Relaxed structures from a DFT study of interstitial C in Bi2Se3 (R-3m)

They can include metastable forms and reference structures, such as a clean host or a free molecule. Learned potentials proposed many of the starting structures, and made any amorphous part.

A periodic cell (Bi20CSe30, charge +2), relaxed in r2SCAN+rVV10 with forces of up to 0.17 eV/Å left:
51
Lattice="-10.3616 3.5894 0 -4.1447 -4.7858 -9.76 -6.217 -5.9823 9.76" pbc="T T T"
Bi -12.468 -2.408 -7.824
Bi -8.379 -2.289 -7.799
Se -10.37 -3.539 -6.273
Se -6.075 -3.518 -6.314
Se -12.405 0.057 -6.333
Se -14.479 -3.62 -6.231
C -5.294 -3.1 -4.631
Se -5.985 -1.56 -3.77
Se -4.419 -4.486 -3.7
Se -16.58 -4.769 -3.523
Se -12.378 -4.765 -3.515
Se -8.297 -4.795 -3.506
Se -10.306 -1.209 -3.475
Bi -10.343 -6.027 -1.954
Bi -6.237 -5.981 -1.959
Bi -18.666 -5.937 -1.998
Bi -14.464 -5.926 -1.98
Bi -8.212 -2.393 -1.991
Bi -12.266 -2.485 -1.879
Bi -10.3 1.216 -1.931
Bi -4.019 -2.31 -1.736
Se -10.417 -3.538 -0.114
Se -10.361 -10.762 0.003
Se -16.539 -7.254 -0.035
Se -12.457 -7.152 -0.015
Se -8.254 -7.137 -0.044
Se -14.474 -3.565 -0.034
Se -6.173 -3.568 0.029
Se -12.394 0.031 0.042
Se -8.255 0.004 0.022
Se -4.11 0.017 0.033
Bi -10.232 -8.276 1.789
Bi -12.419 -4.766 1.904
Bi -16.559 -4.727 1.948
Bi -2.039 -1.344 1.939
Bi -14.478 -1.205 1.938
Bi -6.186 -1.19 1.936
Bi -8.222 -4.77 1.964
Bi -10.299 -1.219 2.005
Se -10.327 -5.94 3.447
Se -6.227 -5.972 3.516
Se -14.519 -5.916 3.506
Se -12.407 -2.396 3.497
Se -8.25 -2.399 3.525
Se -4.127 -2.418 3.501
Se -6.215 -3.608 6.236
Se -8.258 -7.173 6.326
Se -14.454 -3.577 6.286
Se -10.378 -3.585 6.303
Bi -8.277 -4.766 7.849
Bi -12.418 -4.647 7.95

A periodic cell (Bi20CSe30, charge +2, atomic moments summing to 1.3 μB), relaxed in r2SCAN+rVV10 with forces of up to 0.18 eV/Å left:
51
Lattice="-10.3616 3.5894 0 -4.1447 -4.7858 -9.76 -6.217 -5.9823 9.76" pbc="T T T"
Bi -12.437 -2.384 -7.846
Bi -8.415 -2.241 -7.849
Se -6.115 -3.554 -6.3
Se -10.356 -3.521 -6.273
Se -12.399 0.059 -6.305
Se -14.459 -3.596 -6.25
C -5.539 -3.263 -4.519
Se -4.394 -4.518 -3.678
Se -6.047 -1.594 -3.721
Se -16.564 -4.766 -3.506
Se -12.385 -4.765 -3.504
Se -8.316 -4.816 -3.476
Se -10.298 -1.214 -3.479
Bi -18.661 -5.975 -2.009
Bi -14.474 -5.95 -1.958
Bi -10.369 -6.041 -1.951
Bi -6.257 -5.984 -1.933
Bi -12.264 -2.466 -1.91
Bi -8.238 -2.421 -1.937
Bi -10.282 1.218 -1.94
Bi -4.035 -2.279 -1.733
Se -10.403 -3.52 -0.126
Se -20.696 -7.16 -0.012
Se -16.513 -7.203 0.019
Se -12.429 -7.15 -0.001
Se -8.259 -7.139 -0.03
Se -14.469 -3.555 -0.023
Se -6.184 -3.564 0.021
Se -12.39 0.032 0.027
Se -8.24 0.002 0.013
Se -4.096 0.054 0.038
Bi -10.235 -8.295 1.836
Bi -16.547 -4.754 1.916
Bi -12.431 -4.763 1.941
Bi -2.02 -1.345 1.906
Bi -14.475 -1.207 1.948
Bi -6.17 -1.158 1.933
Bi -8.207 -4.762 1.977
Bi -10.278 -1.192 1.986
Se -14.502 -5.886 3.524
Se -10.319 -5.941 3.455
Se -6.217 -5.941 3.51
Se -12.392 -2.372 3.497
Se -8.229 -2.366 3.512
Se -4.096 -2.393 3.488
Se -14.471 -3.577 6.227
Se -6.194 -3.611 6.23
Se -8.263 -7.179 6.321
Se -10.331 -3.57 6.257
Bi -8.272 -4.763 7.837
Bi -12.399 -4.721 7.783

A periodic cell (Bi20CSe30, charge +4), relaxed in r2SCAN+rVV10:
51
Lattice="-10.3616 3.5894 0 -4.1447 -4.7858 -9.76 -6.217 -5.9823 9.76" pbc="T T T"
Se -4.149 -4.784 -9.752
Bi -12.435 -2.559 -7.929
Bi -8.31 -2.44 -7.841
Se -14.461 -3.57 -6.265
Se -10.369 -3.617 -6.291
Se -6.19 -3.535 -6.29
Se -16.615 -4.813 -3.551
Se -8.285 -4.785 -3.557
Se -12.449 -4.778 -3.518
Se -14.524 -1.255 -3.503
Se -10.337 -1.21 -3.497
Se -6.252 -1.225 -3.497
Bi -14.544 -5.966 -2.024
Bi -10.38 -5.964 -1.955
Bi -6.291 -6.004 -2.027
Bi -8.305 -2.46 -1.98
Bi -12.437 -2.394 -1.991
Bi -10.202 1.169 -1.969
Bi -18.664 -5.955 -1.95
Bi -4.289 -2.464 -1.928
Se -12.439 -7.191 -0.053
Se -8.287 -7.175 -0.053
Se -6.167 -3.61 -0.052
Se -16.598 -7.187 -0.012
Se -4.121 -0.036 -0.034
Se -8.324 0.076 0.039
Se -14.44 -3.618 0.114
Se -10.36 -3.583 0.063
Se -12.495 -0.055 0.117
Bi -10.434 -8.423 1.761
Bi -16.574 -4.857 1.797
Bi -8.288 -4.703 1.814
Bi -12.601 -4.7 1.874
Bi -14.34 -1.045 1.875
Bi -10.329 -1.232 2.02
Bi -6.124 -1.216 1.968
Bi -2.021 -1.149 1.963
Se -14.565 -5.982 3.431
Se -12.459 -2.398 3.496
Se -8.237 -2.417 3.486
Se -4.091 -2.355 3.522
Se -9.923 -6.188 3.669
Se -6.621 -6.236 3.689
Se -18.682 -5.518 3.688
C -8.281 -7.173 4.229
Se -8.284 -7.188 6.238
Se -10.37 -3.565 6.22
Se -14.48 -3.642 6.268
Se -6.221 -3.539 6.254
Bi -12.348 -4.797 7.828
Bi -8.296 -4.623 7.823

A periodic cell (Bi20CSe30, atomic moments summing to 1.3 μB), relaxed in r2SCAN+rVV10:
51
Lattice="-10.3616 3.5894 0 -4.1447 -4.7858 -9.76 -6.217 -5.9823 9.76" pbc="T T T"
Bi -12.473 -2.441 -7.84
Bi -8.366 -2.376 -7.827
Se -14.514 -3.625 -6.283
Se -10.405 -3.61 -6.275
Se -6.288 -3.587 -6.271
Se -12.537 -0.058 -6.284
Se -16.633 -4.811 -3.505
Se -12.5 -4.808 -3.518
Se -8.353 -4.827 -3.507
Se -6.26 -1.257 -3.499
Se -14.595 -1.215 -3.503
Se -10.404 -1.241 -3.503
Bi -14.567 -6.003 -1.953
Bi -12.489 -2.427 -1.954
Bi -4.202 -2.422 -1.953
Bi -10.376 1.168 -1.973
Bi -18.688 -6.017 -1.935
Bi -10.439 -5.955 -1.935
Bi -6.277 -6.001 -1.948
Bi -8.333 -2.429 -1.941
Se -16.622 -7.248 -0.062
Se -8.398 -7.24 -0.068
Se -10.468 -3.577 -0.057
Se -12.502 -7.192 -0.006
Se -14.584 -3.585 0.002
Se -6.245 -3.636 0.017
Se -12.39 -0.01 -0.003
Se -8.279 -0.044 -0.029
Se -4.152 -0.024 0.023
Se -10.375 3.572 -0.036
Bi -14.358 -1.122 1.82
Bi -10.459 -8.41 1.926
Bi -8.403 -4.924 1.887
Bi -16.77 -4.799 1.885
Bi -12.524 -4.797 1.909
Bi -10.291 -1.261 1.928
Bi -6.229 -1.242 1.922
Bi -2.055 -1.176 1.915
C -6.853 -6.337 2.879
Se -12.369 -2.38 3.444
Se -4.091 -2.358 3.445
Se -10.482 -6.018 3.476
Se -14.601 -5.926 3.469
Se -8.254 -2.497 3.485
Se -15.975 -2.087 4
Se -8.32 -7.214 6.256
Se -14.467 -3.683 6.296
Se -10.39 -3.616 6.257
Se -6.277 -3.571 6.319
Bi -8.341 -4.808 7.836
Bi -12.424 -4.832 7.859

A periodic cell (Bi20CSe30, charge -2), relaxed in r2SCAN+rVV10:
51
Lattice="-10.3616 3.5894 0 -4.1447 -4.7858 -9.76 -6.217 -5.9823 9.76" pbc="T T T"
Bi -12.459 -2.209 -7.998
Bi -8.216 -2.464 -7.783
Se -6.053 -3.684 -6.371
Se -14.517 -3.499 -6.389
Se -10.173 -3.646 -6.271
Se -12.267 0.031 -6.24
Se -10.337 -1.409 -3.607
Se -12.359 -4.846 -3.501
Se -8.237 -4.838 -3.494
Se -16.503 -4.734 -3.471
Se -14.425 -1.183 -3.534
Se -6.242 -1.202 -3.51
Bi -10.46 1.068 -2.104
Bi -6.141 -5.994 -1.972
Bi -14.527 -5.944 -1.987
Bi -12.414 -2.436 -1.966
Bi -8.283 -2.438 -1.963
Bi -10.342 -6.009 -1.898
Bi -4.181 -2.407 -1.938
Bi -18.685 -5.999 -1.488
Se -0.74 -0.402 -0.241
Se -8.398 0.052 -0.069
Se -12.332 -7.256 -0.032
Se -16.398 -7.188 0.04
Se -14.462 -3.591 -0.024
Se -10.328 -3.583 0.002
Se -6.229 -3.562 -0.025
Se -12.527 -0.086 -0.034
Se -4.26 0.007 -0.028
Se -8.148 -7.04 0.056
C -19.904 -6.708 0.418
Bi -10.157 -8.509 1.794
Bi -14.591 -1.21 1.898
Bi -10.398 -1.15 1.882
Bi -6.27 -1.149 1.93
Bi -16.466 -4.771 1.979
Bi -12.352 -4.806 1.952
Bi -8.32 -4.73 2.026
Bi -2.248 -1.316 2.045
Se -12.484 -2.351 3.432
Se -14.407 -5.977 3.518
Se -6.224 -5.997 3.536
Se -10.338 -5.809 3.546
Se -8.367 -2.271 3.503
Se -4.404 -2.509 3.568
Se -8.406 -7.197 6.185
Se -10.602 -3.475 6.18
Se -14.633 -3.497 6.428
Se -6.178 -3.689 6.451
Bi -8.452 -4.715 7.698
Bi -12.504 -4.771 7.815

A periodic cell (Bi20CSe30, charge -1, atomic moments summing to 0.6 μB), relaxed in r2SCAN+rVV10 with forces of up to 0.34 eV/Å left:
51
Lattice="-10.3616 3.5894 0 -4.1447 -4.7858 -9.76 -6.217 -5.9823 9.76" pbc="T T T"
Bi -12.465 -2.43 -7.841
Bi -8.372 -2.355 -7.825
Se -14.512 -3.617 -6.305
Se -10.408 -3.602 -6.276
Se -6.297 -3.593 -6.292
Se -12.561 -0.06 -6.263
Se -16.63 -4.81 -3.511
Se -12.502 -4.808 -3.507
Se -8.375 -4.83 -3.486
Se -6.262 -1.294 -3.499
Se -14.628 -1.206 -3.496
Se -10.395 -1.241 -3.504
Bi -14.571 -5.998 -1.953
Bi -10.376 1.165 -1.963
Bi -18.694 -6.019 -1.938
Bi -10.451 -5.977 -1.922
Bi -6.281 -6.002 -1.947
Bi -12.473 -2.42 -1.936
Bi -8.33 -2.427 -1.933
Bi -4.211 -2.428 -1.945
Se -16.622 -7.288 -0.111
Se -8.414 -7.253 -0.074
Se -10.511 -3.556 -0.085
Se -12.514 -7.187 0.008
Se -14.595 -3.587 0.003
Se -6.236 -3.641 0.025
Se -12.368 -0.009 -0.01
Se -8.261 -0.045 -0.028
Se -4.152 -0.02 0.029
Bi -10.455 -8.405 1.927
Bi -8.396 -4.936 1.909
Bi -16.785 -4.784 1.899
Bi -12.52 -4.794 1.92
Bi -10.28 -1.274 1.932
Bi -6.214 -1.251 1.925
Bi -2.056 -1.174 1.887
Bi -14.372 -1.137 1.854
C -6.858 -6.341 2.834
Se -4.061 -2.345 3.437
Se -10.486 -6.027 3.491
Se -14.592 -5.915 3.482
Se -8.231 -2.496 3.493
Se -12.341 -2.376 3.451
Se -15.938 -2.072 3.948
Se -8.313 -7.208 6.26
Se -14.471 -3.678 6.288
Se -10.38 -3.61 6.258
Se -6.284 -3.579 6.319
Bi -8.344 -4.799 7.841
Bi -12.444 -4.82 7.857
Se -16.576 -2.404 9.718

A periodic cell (Bi20CSe30, charge +1, atomic moments summing to 0.7 μB), relaxed in r2SCAN+rVV10 with forces of up to 0.26 eV/Å left:
51
Lattice="-10.3616 3.5894 0 -4.1447 -4.7858 -9.76 -6.217 -5.9823 9.76" pbc="T T T"
Bi -12.464 -2.443 -7.832
Bi -8.357 -2.386 -7.817
Se -14.521 -3.604 -6.262
Se -10.403 -3.62 -6.273
Se -6.263 -3.562 -6.261
Se -12.497 -0.027 -6.288
Se -16.657 -4.829 -3.504
Se -12.502 -4.823 -3.521
Se -8.359 -4.82 -3.514
Se -14.571 -1.221 -3.522
Se -10.393 -1.241 -3.509
Se -6.259 -1.248 -3.506
Bi -14.573 -6.017 -1.963
Bi -6.282 -5.999 -1.975
Bi -12.487 -2.435 -1.99
Bi -8.33 -2.425 -1.95
Bi -4.21 -2.423 -1.972
Bi -10.358 1.183 -1.992
Bi -18.696 -5.99 -1.908
Bi -10.436 -5.949 -1.919
Se -16.63 -7.259 -0.052
Se -8.373 -7.216 -0.059
Se -12.5 -7.191 -0.005
Se -14.57 -3.594 -0.018
Se -10.45 -3.581 -0.026
Se -6.24 -3.64 -0.002
Se -12.414 -0.012 0.011
Se -8.308 -0.039 -0.012
Se -4.173 -0.026 0.002
Se -0.04 -0.036 -0.014
Bi -14.304 -1.102 1.683
Bi -10.438 -8.405 1.907
Bi -8.428 -4.887 1.894
Bi -16.73 -4.848 1.853
Bi -12.523 -4.795 1.9
Bi -6.235 -1.248 1.923
Bi -10.29 -1.246 1.965
Bi -2.059 -1.164 1.961
C -6.837 -6.348 2.941
Se -12.415 -2.375 3.426
Se -4.12 -2.408 3.43
Se -10.45 -6.006 3.47
Se -14.601 -5.936 3.464
Se -8.266 -2.497 3.501
Se -16.009 -2.114 4.052
Se -8.315 -7.207 6.265
Se -14.508 -3.66 6.289
Se -10.41 -3.633 6.263
Se -6.278 -3.566 6.332
Bi -8.342 -4.804 7.848
Bi -12.416 -4.851 7.874

A periodic cell (Bi20CSe30, charge +3, atomic moments summing to 0.6 μB), relaxed in r2SCAN+rVV10 with forces of up to 0.12 eV/Å left:
51
Lattice="-10.3616 3.5894 0 -4.1447 -4.7858 -9.76 -6.217 -5.9823 9.76" pbc="T T T"
Bi -12.465 -2.403 -7.837
Bi -8.4 -2.268 -7.836
Se -10.357 -3.541 -6.293
Se -6.119 -3.527 -6.285
Se -12.395 0.056 -6.328
Se -14.469 -3.621 -6.236
C -5.529 -3.193 -4.526
Se -4.429 -4.478 -3.706
Se -6.06 -1.568 -3.74
Se -16.574 -4.765 -3.518
Se -8.327 -4.835 -3.505
Se -12.374 -4.748 -3.528
Se -10.282 -1.213 -3.475
Bi -10.377 -6.052 -1.97
Bi -6.269 -5.982 -1.955
Bi -18.684 -5.933 -2.015
Bi -14.452 -5.903 -1.987
Bi -12.23 -2.471 -1.898
Bi -8.248 -2.463 -1.949
Bi -10.271 1.228 -1.934
Bi -4.016 -2.295 -1.718
Se -10.401 -3.545 -0.13
Se -20.699 -7.166 -0.009
Se -16.529 -7.227 -0.033
Se -12.438 -7.153 -0.013
Se -8.263 -7.124 -0.039
Se -14.474 -3.561 -0.041
Se -6.182 -3.588 0.017
Se -12.396 0.035 0.049
Se -8.232 -0.01 0.002
Se -4.096 0.034 0.023
Bi -10.233 -8.281 1.82
Bi -12.436 -4.777 1.919
Bi -16.555 -4.69 1.946
Bi -2.005 -1.367 1.92
Bi -14.456 -1.213 1.947
Bi -6.166 -1.186 1.928
Bi -8.198 -4.758 1.999
Bi -10.273 -1.22 2
Se -10.324 -5.937 3.447
Se -6.208 -5.967 3.54
Se -14.529 -5.913 3.49
Se -12.39 -2.39 3.494
Se -8.229 -2.374 3.531
Se -4.089 -2.416 3.489
Se -6.212 -3.613 6.201
Se -8.263 -7.19 6.329
Se -14.432 -3.57 6.28
Se -10.357 -3.566 6.286
Bi -8.271 -4.767 7.827
Bi -12.367 -4.597 7.952

A periodic cell (Bi20CSe30, charge +4), relaxed in r2SCAN+rVV10:
51
Lattice="-10.3616 3.5894 0 -4.1447 -4.7858 -9.76 -6.217 -5.9823 9.76" pbc="T T T"
Bi -8.379 -2.581 -7.911
Bi -12.384 -2.548 -7.905
Se -10.366 -3.711 -6.289
Se -14.446 -3.567 -6.268
Se -6.253 -3.581 -6.34
Se -11.958 0.001 -6.046
C -10.318 -0.451 -5.282
Se -16.578 -4.818 -3.575
Se -10.327 -1.17 -3.555
Se -12.462 -4.821 -3.531
Se -8.284 -4.769 -3.528
Se -14.547 -1.205 -3.546
Se -6.163 -1.241 -3.484
Bi -18.659 -5.97 -1.979
Bi -14.579 -6.011 -2.049
Bi -10.396 -5.975 -2.025
Bi -6.258 -6.019 -2.005
Bi -12.61 -2.433 -1.971
Bi -8.048 -2.465 -1.923
Bi -4.059 -2.429 -1.941
Bi -10.359 1.375 -1.852
Se -14.449 -3.565 -0.11
Se -6.25 -3.611 -0.09
Se -16.569 -7.183 -0.038
Se -8.285 -7.194 0.001
Se -12.4 -0.031 -0.036
Se -8.282 0.047 0.049
Se -4.123 0.016 0.015
Se -12.394 -7.201 0.085
Se -10.436 -3.616 0.075
Bi -16.573 -4.649 1.683
Bi -10.56 -8.246 1.828
Bi -12.27 -4.608 1.831
Bi -2.036 -1.229 1.923
Bi -8.243 -4.781 1.965
Bi -6.195 -1.299 1.957
Bi -14.416 -1.167 1.97
Bi -10.298 -1.156 1.967
Se -6.17 -5.991 3.436
Se -10.396 -5.941 3.454
Se -8.265 -2.402 3.519
Se -4.099 -2.399 3.507
Se -12.398 -2.346 3.502
Se -14.884 -6.087 3.71
Se -10.374 -3.625 6.214
Se -6.222 -3.582 6.233
Se -8.272 -7.162 6.258
Se -14.514 -3.583 6.261
Bi -12.429 -4.752 7.8
Bi -8.301 -4.762 7.782
Se -16.555 -2.408 9.738

A periodic cell (Bi20CSe30, charge +3, atomic moments summing to 0.6 μB), relaxed in r2SCAN+rVV10 with forces of up to 0.13 eV/Å left:
51
Lattice="-10.3616 3.5894 0 -4.1447 -4.7858 -9.76 -6.217 -5.9823 9.76" pbc="T T T"
Bi -12.382 -2.394 -7.777
Bi -8.256 -2.363 -7.775
Se -14.5 -3.635 -6.292
Se -10.353 -3.557 -6.234
Se -6.217 -3.605 -6.222
Se -12.433 -0.035 -6.237
Se -8.334 -4.852 -3.508
Se -16.592 -4.788 -3.474
Se -12.474 -4.805 -3.462
Se -10.387 -1.274 -3.526
Se -6.275 -1.257 -3.495
Se -14.545 -1.23 -3.502
Bi -8.391 -2.458 -2.002
Bi -4.196 -2.423 -1.993
Bi -10.429 1.137 -1.97
Bi -18.6 -6.009 -1.899
Bi -10.392 -5.998 -1.927
Bi -6.254 -5.998 -1.937
Bi -12.475 -2.414 -1.933
Bi -14.525 -5.854 -1.821
Se -8.277 -0.022 -0.057
Se -0.068 -0.048 -0.069
Se -16.589 -7.23 0.007
Se -12.455 -7.215 0.023
Se -8.309 -7.196 0.025
Se -14.511 -3.584 0.042
Se -10.376 -3.63 -0.024
Se -12.474 -0.029 0.046
Se -6.19 -3.623 0.135
Se -4.249 -0.05 0.106
Bi -10.402 -1.112 1.742
Bi -12.415 -4.917 1.908
Bi -14.718 -1.099 1.882
Bi -6.083 -1.052 1.872
Bi -10.369 -8.474 1.957
Bi -8.41 -4.923 1.953
Bi -16.587 -4.815 1.953
Bi -2.051 -1.207 1.991
Se -10.4 -6.116 3.511
Se -14.485 -5.962 3.517
Se -6.279 -5.99 3.49
Se -4.185 -2.353 3.496
Se -12.043 -2.518 3.682
Se -8.727 -2.524 3.739
C -10.391 -2.776 4.56
Se -8.311 -7.221 6.257
Se -6.196 -3.671 6.274
Se -14.582 -3.63 6.259
Se -10.39 -3.519 6.296
Bi -12.642 -4.855 7.825
Bi -8.106 -4.86 7.838

A periodic cell (Bi20CSe30, charge +2), relaxed in r2SCAN+rVV10:
51
Lattice="-10.3616 3.5894 0 -4.1447 -4.7858 -9.76 -6.217 -5.9823 9.76" pbc="T T T"
Bi -8.303 -2.396 -8.005
Bi -12.383 -2.479 -7.854
Se -10.371 -3.649 -6.393
Se -14.49 -3.603 -6.3
Se -6.585 -3.722 -6.227
Se -11.969 -0.278 -6.139
Se -16.607 -4.794 -3.619
Se -8.36 -4.819 -3.559
Se -14.529 -1.257 -3.551
Se -12.393 -4.797 -3.508
Se -10.306 -1.187 -3.474
Se -6.19 -1.221 -3.524
Bi -18.626 -5.997 -2.163
Bi -6.206 -5.997 -2.13
Bi -10.34 1.144 -2.055
Bi -10.415 -5.992 -2.015
Bi -14.469 -6.004 -1.904
Bi -12.402 -2.418 -1.89
Bi -8.229 -2.447 -1.948
Bi -4.142 -2.404 -1.932
Se -16.628 -7.165 -0.089
Se -12.512 -7.18 -0.11
Se -14.529 -3.572 -0.091
Se -10.338 -3.589 -0.091
Se -6.209 -3.644 -0.093
Se -12.408 -0.004 -0.05
Se -8.28 -0.016 -0.082
Se -4.122 -0.029 -0.086
Se -10.316 -10.272 0.301
Se -8.679 -7.482 0.28
C -9.775 -8.713 1.149
Bi -12.412 -4.769 1.772
Bi -6.208 -1.244 1.804
Bi -16.478 -4.841 1.927
Bi -8.249 -4.747 1.946
Bi -14.49 -1.221 1.862
Bi -10.362 -1.201 1.873
Bi -2.119 -1.232 1.972
Bi -10.277 -8.421 3.442
Se -14.421 -5.986 3.384
Se -12.432 -2.4 3.394
Se -8.258 -2.374 3.424
Se -4.167 -2.426 3.424
Se -6.199 -5.993 3.451
Se -10.378 -5.621 3.509
Se -8.307 -7.224 6.21
Se -14.492 -3.631 6.168
Se -6.254 -3.58 6.155
Se -10.334 -3.581 6.252
Bi -8.313 -4.734 7.717
Bi -12.426 -4.801 7.801

A periodic cell (Bi20CSe30, charge +2), relaxed in r2SCAN+rVV10 with forces of up to 0.12 eV/Å left:
51
Lattice="-10.3616 3.5894 0 -4.1447 -4.7858 -9.76 -6.217 -5.9823 9.76" pbc="T T T"
Bi -8.279 -2.48 -7.814
Bi -12.472 -2.392 -7.816
Se -10.381 -3.578 -6.271
Se -6.185 -3.551 -6.259
Se -12.411 0.031 -6.318
Se -14.513 -3.568 -6.231
Se -8.337 -4.792 -3.574
Se -14.543 -1.177 -3.555
Se -10.542 -1.079 -3.618
Se -6.233 -1.104 -3.577
Se -16.611 -4.774 -3.503
Se -12.458 -4.783 -3.513
Bi -12.501 -2.322 -2.063
Bi -8.374 -2.331 -2.123
Bi -10.377 -5.989 -1.989
Bi -6.283 -5.942 -1.982
Bi -4.187 -2.331 -2.04
Bi -10.426 1.211 -1.951
Bi -18.671 -5.943 -1.912
Bi -14.529 -5.899 -1.932
Se -6.471 -3.383 -0.299
Se -10.363 -10.761 -0.005
Se -8.276 -7.155 -0.026
Se -12.436 -7.143 0.001
Se -14.52 -3.535 -0.012
Se -12.461 0.026 -0.028
Se -8.472 -0.032 0.043
Se -4.11 -0.03 0.002
Se -16.592 -7.089 0.075
Se -10.296 -3.619 0.053
Bi -14.679 -0.854 1.537
Bi -12.47 -4.96 1.803
Bi -16.516 -4.892 1.84
Bi -8.391 -4.68 1.76
Bi -10.312 -8.386 1.9
Bi -6.267 -1.112 1.886
Bi -2.053 -1.139 1.938
Bi -10.386 -1.145 1.999
C -13.984 -2.168 3.243
Se -14.499 -6.063 3.434
Se -10.334 -5.946 3.385
Se -8.319 -2.363 3.442
Se -4.186 -2.317 3.403
Se -15.721 -2.481 3.781
Se -12.366 -2.733 3.87
Se -8.299 -7.107 6.187
Se -6.232 -3.61 6.24
Se -14.476 -3.649 6.405
Se -10.384 -3.592 6.354
Bi -8.281 -4.817 7.81
Bi -12.408 -4.816 7.86

A periodic cell (Bi20CSe30, charge +2, atomic moments summing to 1.2 μB), relaxed in r2SCAN+rVV10:
51
Lattice="-10.3616 3.5894 0 -4.1447 -4.7858 -9.76 -6.217 -5.9823 9.76" pbc="T T T"
Bi -8.297 -2.396 -7.974
Bi -12.39 -2.453 -7.835
Se -10.329 -3.622 -6.357
Se -14.489 -3.625 -6.3
Se -6.504 -3.762 -6.16
Se -12.121 -0.208 -6.027
Se -16.588 -4.792 -3.605
Se -8.308 -4.793 -3.558
Se -12.423 -4.793 -3.528
Se -14.556 -1.266 -3.506
Se -10.344 -1.181 -3.471
Se -6.195 -1.209 -3.514
Bi -18.612 -6.006 -2.152
Bi -6.229 -6.01 -2.085
Bi -10.405 -5.994 -2.008
Bi -10.354 1.162 -2.037
Bi -14.462 -6.009 -1.912
Bi -12.426 -2.433 -1.902
Bi -8.24 -2.422 -1.946
Bi -4.143 -2.394 -1.931
Se -12.482 -7.164 -0.119
Se -10.348 -3.604 -0.075
Se -6.221 -3.626 -0.077
Se -4.117 -0.021 -0.075
Se -16.588 -7.176 -0.037
Se -14.533 -3.613 -0.037
Se -12.423 -0.011 -0.041
Se -8.277 0.006 -0.044
Se -10.293 -10.356 0.177
Se -8.592 -7.471 0.169
C -9.865 -8.665 0.911
Bi -12.424 -4.774 1.808
Bi -6.194 -1.223 1.819
Bi -8.243 -4.75 1.924
Bi -2.093 -1.26 1.942
Bi -14.489 -1.237 1.879
Bi -10.353 -1.212 1.865
Bi -16.525 -4.842 1.964
Bi -10.317 -8.394 3.118
Se -14.431 -6.011 3.415
Se -12.431 -2.405 3.411
Se -8.25 -2.387 3.417
Se -4.137 -2.423 3.422
Se -6.202 -5.98 3.464
Se -10.337 -5.628 3.595
Se -8.305 -7.219 6.228
Se -14.502 -3.645 6.179
Se -10.357 -3.579 6.229
Se -6.228 -3.595 6.169
Bi -8.301 -4.745 7.748
Bi -12.415 -4.79 7.8

A periodic cell (Bi20CSe30, charge +1, atomic moments summing to 0.6 μB), relaxed in r2SCAN+rVV10 with forces of up to 0.21 eV/Å left:
51
Lattice="-10.3616 3.5894 0 -4.1447 -4.7858 -9.76 -6.217 -5.9823 9.76" pbc="T T T"
Bi -12.497 -2.377 -7.927
Bi -8.376 -2.436 -7.736
Se -10.461 -3.688 -6.378
Se -14.516 -3.509 -6.254
Se -12.516 0.017 -6.28
Se -6.261 -3.571 -6.237
C -9.943 -0.176 -4.335
Se -10.269 -1.927 -3.708
Se -16.599 -4.769 -3.452
Se -12.478 -4.764 -3.397
Se -8.274 -4.843 -3.401
Se -14.512 -1.161 -3.437
Se -6.242 -1.21 -3.426
Bi -10.275 1.238 -2.545
Bi -14.55 -5.97 -1.878
Bi -10.407 -5.991 -1.877
Bi -6.22 -6.008 -1.885
Bi -8.136 -2.45 -1.85
Bi -4.086 -2.385 -1.89
Bi -18.678 -5.889 -1.84
Bi -12.558 -2.4 -1.794
Se -8.345 0.023 -0.056
Se -10.398 -10.733 0.002
Se -16.607 -7.144 0.035
Se -14.487 -3.566 0.047
Se -6.178 -3.637 0.007
Se -12.449 0.041 0.027
Se -12.477 -7.135 0.055
Se -8.293 -7.129 0.082
Se -4.166 0.144 0.062
Se -10.49 -3.626 0.167
Bi -6.263 -1.211 1.832
Bi -10.437 -8.388 1.906
Bi -2.091 -1.181 1.949
Bi -14.436 -1.131 1.944
Bi -16.7 -4.732 2.039
Bi -12.298 -4.672 1.97
Bi -10.322 -1.093 1.957
Bi -8.252 -4.758 2.05
Se -10.347 -5.928 3.523
Se -12.358 -2.304 3.506
Se -8.28 -2.314 3.512
Se -4.169 -2.331 3.478
Se -6.216 -5.942 3.55
Se -14.942 -6.005 3.977
Se -8.398 -7.061 6.197
Se -14.371 -3.35 6.22
Se -10.377 -3.558 6.318
Se -6.242 -3.544 6.302
Bi -12.441 -4.712 7.89
Bi -8.29 -4.72 7.876

A periodic cell (Bi20CSe30, atomic moments summing to 1.4 μB), relaxed in r2SCAN+rVV10 with forces of up to 0.37 eV/Å left:
51
Lattice="-10.3616 3.5894 0 -4.1447 -4.7858 -9.76 -6.217 -5.9823 9.76" pbc="T T T"
Se -14.5 -1.228 -9.652
Bi -12.423 -2.492 -7.78
Bi -8.29 -2.42 -7.749
Se -12.426 -0.084 -6.273
Se -14.499 -3.63 -6.192
Se -10.358 -3.62 -6.187
Se -6.208 -3.607 -6.192
Se -12.446 -4.855 -3.435
Se -16.581 -4.841 -3.428
Se -8.315 -4.838 -3.442
Se -14.481 -1.191 -3.417
Se -10.402 -1.185 -3.413
Se -6.164 -1.237 -3.424
C -2.09 -1.255 -2.635
Bi -14.515 -6.061 -1.893
Bi -10.371 -6.053 -1.892
Bi -18.655 -6.026 -1.892
Bi -6.212 -5.991 -1.895
Bi -12.437 -2.437 -1.904
Bi -8.293 -2.409 -1.9
Bi -4.067 -2.375 -1.789
Bi -10.464 1.204 -1.785
Se -8.285 -7.207 0.043
Se -14.543 -3.629 0.003
Se -10.345 -3.629 0.034
Se -16.573 -7.232 0.059
Se -12.446 -7.231 0.079
Se -6.241 -3.62 0.063
Se -12.421 -0.053 0.09
Se -8.291 -0.087 0.078
Se -4.18 -0.036 0.115
Bi -16.564 -4.847 1.927
Bi -12.473 -4.798 1.92
Bi -8.279 -4.803 1.927
Bi -10.383 -8.411 1.965
Bi -10.356 -1.257 2.019
Bi -14.481 -1.216 1.965
Bi -6.233 -1.237 2.017
Bi -2.076 -1.233 2.047
Se -14.499 -5.983 3.529
Se -10.435 -5.962 3.468
Se -6.159 -6.009 3.478
Se -12.45 -2.441 3.542
Se -8.296 -2.45 3.561
Se -4.147 -2.446 3.568
Se -8.294 -7.146 5.3
Se -10.368 -3.708 6.349
Se -6.255 -3.708 6.349
Se -14.578 -3.638 6.341
Bi -12.482 -4.831 7.867
Bi -8.312 -4.939 7.971
